DFT results

When Al2MgO6Sn (P-3m1, trigonal) (under 4.5 GPa) is calculated with r2SCAN+D3(BJ), the median energy of optical excitations is 10.86 eV.
We ran LDA on MnAu5 (Pmmn) and found that its magnetic moment is 0.7 μB/atom.
When V3SnO8 (P2) is calculated with MACE-MPA-0 (machine-learned potential), the atomic volume is 11 Å^3/atom.
When Co2NiTi (P4/mmm, tetragonal) is calculated with PBEsol (remark: doubtful), the spin polarisation near the Fermi level is -51.83 %.
We ran BEEF-vdW on Pb7SSe4Te2 (R-3m, rhombohedral) (remark: doubtful) and found that its m_e* is 0.14 m_e.
When magnesium sulfide (MgS) (F-43m, cubic) is calculated with vdW-DF3-opt2, the atomic volume is 23 Å^3/atom. In experiments on MgS (Fm-3m), the volume is 17.61 Å³/atom (diffraction).
When Fe2MnPd (Fm-3m, cubic) is calculated with r2SCAN, the atomic volume is 13 Å^3/atom.
When ordered Hg0.75Zn0.25S0.5Te0.5 (P3m1, trigonal) (biaxial ε_∥ = +1.2%, (0001) plane) is calculated with vdW-DF2, the strain energy per atom is 2.081 meV/atom and the average in-plane normal stress (+ tensile, − compressive) is 0.791 GPa.
When AsP2SeY4 (P2/m, monoclinic) is calculated with MS-PBEl, the atomic volume is 24 Å^3/atom.
When ordered Mg0.5Hg0.5S0.25Se0.75 (R3m, rhombohedral) (+0.75% uniaxial deformation along [1-100]) is calculated with PBEsol, the atomic volume is 27 Å^3/atom.
We ran MACE-MPA-0 (machine-learned potential) on Co2CuW (I4/mmm, tetragonal) and found that its enthalpy of formation is 0.1 eV atom⁻¹.
We ran LDA on Au2CoNi2 (I4mm, tetragonal) and found that its magnetic moment is 0.5 μB/atom.
We ran PET-OMAD-S (machine-learned potential) on Al12NbTiW2 (Pmmm, orthorhombic) (+0.5% uniaxial deformation along [100]) and found that its strain energy per atom is 0.157 meV/atom and its uniaxial normal stress (compression negative) is 0.640 GPa.
We ran PBEsol on CoPdSi4 (R-3m, rhombohedral) and found that its enthalpy of formation is -0.4 eV atom⁻¹.
When Au5Cr (Cmmm, orthorhombic) is calculated with AM05, the density of states within about 0.2 eV of the Fermi energy is 0.434 states/eV per atom, the spin polarisation near the Fermi level is 5.26 % and the highest spin moment of any atom is 3.574 μB.
When ordered In0.125Ga0.375Al0.5As (C2, monoclinic) is calculated with PET-MAD-S 1.6 (machine-learned potential), the G_VRH is 37.47 GPa, the VRH-averaged elastic modulus E is 94.39 GPa, the Poisson's ratio from the Hill-averaged bulk and shear moduli is 0.260, the Vickers hardness predicted by an empirical model is 5.658 GPa, the longitudinal sound velocity v_l (polycrystalline) is 5.037 km s⁻¹ and the polycrystalline transverse sound velocity is 2.871 km s⁻¹.
When C20H20F6O4PS12 (P-1) (at 6 GPa) is calculated with optB86b-vdW, the density of states within about 0.4 eV of the Fermi energy is 0.054 states/eV per atom.
When C2I4O2Pt2 (C2/c, monoclinic) is calculated with HSE06+D3(BJ), the calculated minimum direct band gap is 2.641 eV and the direction-averaged hole mass m_h (harmonic mean) is 1.744 m_e.
We ran vdW-DF-C09 on IrNi3 (C2/m, monoclinic) and found that its density of states within about 0.2 eV of the Fermi energy is 1.573 states/eV per atom, its average electron speed at the Fermi level is 2.163 10⁵ m/s, its spin polarisation near the Fermi level is -14.62 % and its highest spin moment of any atom is 0.543 μB.
When Sn2Y (I4_1/amd, tetragonal) is calculated with PET-OMat-S (machine-learned potential), the enthalpy of formation is -0.4 eV atom⁻¹. As measured, Sn2Y (Cmcm) has a formation enthalpy of -194.5 kJ/mol (direct isoperibol calorimetry).
We ran r2SCAN on Hg4Cd3Se2Te5 (R3m) (on the lattice of Hg4Zn3Se2Te5) and found that its average nearest-neighbour interatomic distance is 2.690 Å and its ⟨d⟩ from the Cd site to its 4 NNs is 2.707 Å.
We ran HSE06 on Mo3S5Te (P3m1) and found that its density of states within about 0.2 eV of the Fermi energy is 0.208 states/eV per atom.
When D024 Pt3Ti (P6_3/mmc, hexagonal) (biaxial ε_∥ = +1%, (0001) plane) is calculated with r2SCAN (remark: doubtful: the average over energy may be far from the value at the Fermi level itself, and can even change the other way), the density of states within about 0.4 eV of the Fermi energy is 0.505 states/eV per atom.
When ordered GeS0.75Se0.25 (Pmm2, orthorhombic) is calculated with rev-vdW-DF2, the enthalpy of formation is -0.3 eV atom⁻¹.
We ran vdW-DF3-opt2 on C4H8N10S8 (P-1, triclinic) (remark: doubtful) and found that its m_e* is 1.88 m_e.
When Cu2PbSeTe2 (Cmc2_1, orthorhombic) is calculated with SevenNet-0 (machine-learned potential) (remark: without LO-TO splitting), the highest-frequency Γ mode without LO–TO splitting is 195 cm^-1.
When tin monosulfide (SnS) (Imm2, orthorhombic) is calculated with rev-vdW-DF2, the cell length a is 4.114 Å, the lattice parameter b is 5.811 Å, the c-axis lattice parameter is 4.114 Å, the mass density is 5.091 g/cc, the average nearest-neighbour interatomic distance is 2.900 Å and the minimum distance from Sn to its nearest neighbors is 2.900 Å. In the lab, SnS (Pnma) shows a density of 5.08 g/cm³ (288 to 298 K).
We ran OFR2 on Ni2Sc7Te2 (Imm2, orthorhombic) and found that its calculated band-gap energy is 0.0 eV.
We ran r2SCAN on Ag2LiPt9 (P-3m1, trigonal) (biaxial ε_∥ = +0.8%, (0001) plane) and found that its perpendicular strain ε_⊥ along the (0001) normal is -0.752 %.
When Al2CrGe (I4/mmm, tetragonal) is calculated with PBEsol, the atomic volume is 14 Å^3/atom.
When uranium monobismuthide (UBi) (Pm-3m, cubic) is calculated with HSE06, the calculated band-gap energy is 0.0 eV.
When Mn2Pd9Zr (P4/mmm, tetragonal) is calculated with OFR2 (remark: doubtful: it includes the strain energy of another functional's geometry), the enthalpy of formation is -0.4 eV atom⁻¹.